First-principles data

| Formula | Space group | Case | Theory | Remark | Result | expt. |
|---|---|---|---|---|---|---|
| cesium hexafluoroplatinate(IV) | #164 | strontium replacing cesium, 25% Sr | PBE0 | doubtful | computed largest gap near E_F 3.946 eV | - |
| molybdenum trioxide | #52 | - | DD-r2SCANH | - | computed largest gap near E_F 3.228 eV; computed energy gap between occupied and unoccupied states 3.228 eV | MoO3 (orthorhombic alpha-MoO3, Pnma): band gap = 3.2 eV |
| rhenium dioxide trifluoride | #14 | - | DFT (r2SCAN) | - | computed largest gap near E_F 4.100 eV; computed energy gap between occupied and unoccupied states 4.100 eV | - |
| Rb2KYF6 | #14 | neutral fluorine vacancy defect (site 2 of 3), 40-atom cell | HISS | - | computed largest gap near E_F 7.428 eV; computed energy gap between occupied and unoccupied states 1.401 eV; total magnetization of the cell 1 μ_B; largest atomic spin magnetic moment 0.045 μ_B | - |
| CdGa4O7 | C2/c | - | DD-r2SCANH | - | computed largest gap near E_F 5.275 eV; computed energy gap between occupied and unoccupied states 5.275 eV | - |
| ZrSHCl | #160 | neutral antisite chlorine on the sulfur sublattice, 28-atom cell | HSE06+D3(BJ) | - | computed largest gap near E_F 3.109 eV; computed energy gap between occupied and unoccupied states 0.000 eV | - |
| KCu2BiCl6 | P-1 | neutral Ar interstitial, 30-atom cell | DFT (r2SCAN) | - | computed largest gap near E_F 1.837 eV; computed energy gap between occupied and unoccupied states 1.837 eV | - |
| Ca2LaFeO6 | #148 | - | hybrid DFT (HSE06) | not the ground state | computed largest gap near E_F 2.222 eV; computed energy gap between occupied and unoccupied states 2.222 eV; largest atomic spin magnetic moment 2.928 μ_B | - |
| BaSi2TeO8 | #12 | aluminum replacing silicon, 1 in 6 | DD-RSH-CAM | - | computed largest gap near E_F 6.058 eV; computed energy gap between occupied and unoccupied states 6.058 eV; total magnetization of the cell 1 μ_B; largest atomic spin magnetic moment 0.814 μ_B | - |
| Al5P2Sb3 | #160 | - | DD-PBE0 | - | computed largest gap near E_F 0.997 eV; computed energy gap between occupied and unoccupied states 0.997 eV | - |
| CuGaSiSe4 | #82 | neutral lithium in an interstitial position, 35-atom cell | DFT-LDA | - | computed largest gap near E_F 1.288 eV; computed energy gap between occupied and unoccupied states 0.000 eV | - |
| Cu3Nb2O8 | #2 | - | hybrid DFT (HSE06) | not the ground state | computed largest gap near E_F 2.930 eV; computed energy gap between occupied and unoccupied states 2.930 eV; largest atomic spin magnetic moment 0.761 μ_B | ordered moment = 0.69 μB (triclinic, polar helicoidal magnetic phase, powder, for Cu, 1.6 K); Cu3Nb2O8 (P-1): band gap = 2.5 eV (film, 145 nm, 295 K, UV-vis absorption edge) |
| Ba2LaSbO6 | #12 | - | hybrid DFT (HSE06) | - | computed largest gap near E_F 5.860 eV; computed energy gap between occupied and unoccupied states 5.860 eV | - |
| In3Ga4As7 | #1 | neutral antisite gallium on the indium sublattice (site 1 of 3), 28-atom cell | hybrid DFT (HSE06) | - | computed largest gap near E_F 0.719 eV; computed energy gap between occupied and unoccupied states 0.719 eV | - |
| Sr2CaNAs | Imma | S substituting for As, 1 in 6 | hybrid DFT (HSE06) | - | computed largest gap near E_F 0.994 eV; computed energy gap between occupied and unoccupied states 0.000 eV | - |
| Mg3Zn5Se4Te4 | #6 | iodine replacing tellurium (site 3 of 4), 1 in 8 | hybrid DFT (HSE06) | - | computed largest gap near E_F 1.948 eV; computed energy gap between occupied and unoccupied states 0.000 eV | - |